## Fe2P-type Pd2Ge, -3% biaxial strain in the (0001) plane
PET-OMat-S (machine-learned potential) results
remark: without LO-TO splitting
highest optical phonon frequency at Γ: 239 cm-1

## Ba2GeI6 (R-3m)
HSE06+D3(BJ) results
remark: without LO-TO splitting
highest optical phonon frequency at Γ: 147 cm-1

## Ag2HgSiO4 (I-42m)
SevenNet-0 (machine-learned potential) results
remark: without LO-TO splitting
highest optical phonon frequency at Γ: 789 cm-1

## LaPt4Pd (F-43m)
HISS results
remark: without LO-TO splitting
highest optical phonon frequency at Γ: 238 cm-1

## Rb3NbO4 (Imm2)
DFT (PBEsol) results
remark: without LO-TO splitting
highest optical phonon frequency at Γ: 828 cm-1

## YAlO3 (R-3)
PET-OMat-S (machine-learned potential) results
remark: without LO-TO splitting
highest optical phonon frequency at Γ: 675 cm-1

## WRuAl2 (Amm2)
DFT (PBEsol) results
remark: without LO-TO splitting
highest optical phonon frequency at Γ: 397 cm-1

## CdAs2 (I4122), -0.75% uniaxial strain along [110]
DFT-LDA results
remark: without LO-TO splitting
highest optical phonon frequency at Γ: 258 cm-1

## Ti3Mg2 (R-3m), -0.8% biaxial strain in the (0001) plane
MACE-MPA-0 (machine-learned potential) results
remark: without LO-TO splitting
highest optical phonon frequency at Γ: 276 cm-1

## InNbO4 (P2/c), +1.5% shear strain between [100] and [010]
CAM-B3LYP results
remark: without LO-TO splitting
highest optical phonon frequency at Γ: 839 cm-1
expt.: unstrained InNbO4 (P2/c): highest zone-centre phonon 817 cm⁻¹ (powder, Raman spectroscopy)

## ordered ScClI1.5Br0.5 (P1)
PET-OMat-S+D3(BJ) (machine-learned potential) results
remark: without LO-TO splitting
highest optical phonon frequency at Γ: 306 cm-1

## CaWO4 (I41/amd)
PET-OMAD-S (machine-learned potential) results
remark: without LO-TO splitting
highest optical phonon frequency at Γ: 956 cm-1
expt.: CaWO4 (scheelite, I41/a): highest zone-centre phonon 912 cm⁻¹ (single crystal, Raman, Ag mode)

## pyrophanite (TiMnO3) (R-3)
DFT (r2SCAN) results
remark: not the ground state; without LO-TO splitting
highest optical phonon frequency at Γ: 662 cm-1
expt.: highest zone-centre phonon 684 cm⁻¹ (ilmenite, ceramic, 300 K, Raman spectroscopy)

## Al6P2AsSb3 (P3m1), on the lattice of Ga6P2AsSb3
DFT (PBEsol) results
remark: without LO-TO splitting
highest optical phonon frequency at Γ: 436 cm-1

## Zn3STe2 (P3m1)
PET-OMat-S (machine-learned potential) results
remark: without LO-TO splitting
highest optical phonon frequency at Γ: 284 cm-1

## BaLuO6I (P312)
hybrid DFT (HSE06) results
remark: without LO-TO splitting
highest optical phonon frequency at Γ: 721 cm-1

## HfSnSi2O8 (I-4m2)
DFT (PBEsol) results
remark: without LO-TO splitting
highest optical phonon frequency at Γ: 993 cm-1

## LuAl (Pm-3m), -0.8% uniaxial strain along [001]
SevenNet-l3i5 (machine-learned potential) results
remark: without LO-TO splitting
highest optical phonon frequency at Γ: 237 cm-1

## Hg5Se2Te3 (I-4m2)
DFT (PBEsol) results
remark: without LO-TO splitting
highest optical phonon frequency at Γ: 153 cm-1

## TiPd2 (I4/mmm), +1% uniaxial strain along [100]
PET-OMAD-S (machine-learned potential) results
remark: without LO-TO splitting
highest optical phonon frequency at Γ: 210 cm-1

## Fr2MoAgCl6 (Fm-3m), on the lattice of Fr2MoAgBr6
DFT (PBEsol) results
remark: without LO-TO splitting
highest optical phonon frequency at Γ: 260 cm-1

## PbGe8Si3 (P3m1), at 1 GPa
DFT (PBEsol) results
remark: without LO-TO splitting
highest optical phonon frequency at Γ: 384 cm-1

## Co2PtNi (I4/mmm), -1% biaxial strain in the (100) plane
DFT (r2SCAN) results
remark: without LO-TO splitting
highest optical phonon frequency at Γ: 265 cm-1

## NiIn2 (Fm-3m), +2% biaxial strain in the (001) plane, other dimensions held
hybrid DFT (HSE06) results
remark: without LO-TO splitting
highest optical phonon frequency at Γ: 161 cm-1

## Mg2LiInSe4 (Cm)
DFT (r2SCAN) results
remark: without LO-TO splitting
highest optical phonon frequency at Γ: 365 cm-1

## HfTiSi (P4/nmm), +2.4% uniaxial strain along [110], other dimensions held
DFT (r2SCAN) results
remark: without LO-TO splitting
highest optical phonon frequency at Γ: 355 cm-1

## SrAg2SiSTe3 (Cm)
DFT (r2SCAN) results
remark: without LO-TO splitting
highest optical phonon frequency at Γ: 501 cm-1

## SnSi11 (P-4m2)
DFT (r2SCAN) results
remark: without LO-TO splitting
highest optical phonon frequency at Γ: 504 cm-1

## Lu2ScInN4 (P4/mmm)
PET-MAD-S 1.6 (machine-learned potential) results
remark: without LO-TO splitting
highest optical phonon frequency at Γ: 508 cm-1

## TaMn4Ru (F-43m)
DFT (r2SCAN) results
remark: without LO-TO splitting
highest optical phonon frequency at Γ: 281 cm-1

## ordered Hf0.5Zr0.5SeTe (Cm), +3% biaxial strain in the (100) plane
rVV10 results
remark: without LO-TO splitting
highest optical phonon frequency at Γ: 200 cm-1

## AlAs (Pa-3)
DFT (PBEsol) results
remark: without LO-TO splitting
highest optical phonon frequency at Γ: 345 cm-1
expt.: AlAs (zinc blende, F-43m): highest zone-centre phonon 363 cm⁻¹ (Raman)